Computed values

MoRu3Al2 (space group Cmmm) by HSEsol → theoretical band gap 0.00 eV
Ir4NiSi2 (space group R-3m), +3% biaxial strain in the (0001) plane by vdW-DF2 → theoretical band gap 0.00 eV
Ta$_{2}$N (space group P6$_{3}$/mmc) by revTPSS → theoretical band gap 0.00 eV; vs observed: Ta2N (phase not stated): band gap = 0 eV (metallic, no gap)
RbKPdBr$_{4}$ (space group Pmmm) by DD-r2SCANH → theoretical band gap 4.52 eV
TiVNi (space group I4mm) by HSE06 → theoretical band gap 0.00 eV
BaLaAu$_{2}$Sn$_{2}$ (space group P-3m1), under uniaxial strain of +0.5% in the [0001] direction by r2SCAN → theoretical band gap 0.00 eV
LaZnSi (space group P-6m2), (0001) in-plane biaxial strain of +1% by r2SCAN → theoretical band gap 0.00 eV
Pd$_{3}$In (space group Immm) by PBEsol+DMFT → theoretical band gap 0.00 eV
Li$_{2}$O (space group Pnma), (001) in-plane biaxial strain of +2.4% by PBE0 → theoretical band gap 7.95 eV; vs observed: unstrained Li2O (Fm-3m): band gap = 8.0 eV (single crystal)
BaMg$_{3}$Te$_{4}$ (space group Pm-3m) by r2SCANh → theoretical band gap 0.77 eV
ScTaO$_{4}$ (space group I-4m2) by DD-RSH-CAM → theoretical band gap 5.15 eV
CsKSe (space group P4/nmm), keeping the CsKS lattice by LDA → theoretical band gap 2.03 eV
W$_{4}$Nb$_{3}$ (space group R-3m), keeping the Ta$_{4}$Nb$_{3}$ lattice by mBEEF → theoretical band gap 0.00 eV
4H hexagonal Ag, under uniaxial strain of +1.2% in the [11-20] direction by HSE06 → theoretical band gap 0.00 eV; vs observed: unstrained Ag (Fm-3m): band gap = 0 eV (a metal, no gap)
NiO (space group Fm-3m) by r2SCAN+rVV10 (remark: not the ground state; doubtful) → theoretical band gap 0.79 eV; vs observed: band gap = 4.3 eV (rocksalt (cubic))
Nb2GaC MAX phase (space group P63/mmc), +2.4% biaxial strain in the (10-10) plane by r2SCAN+D3(BJ)-ATM → theoretical band gap 0.00 eV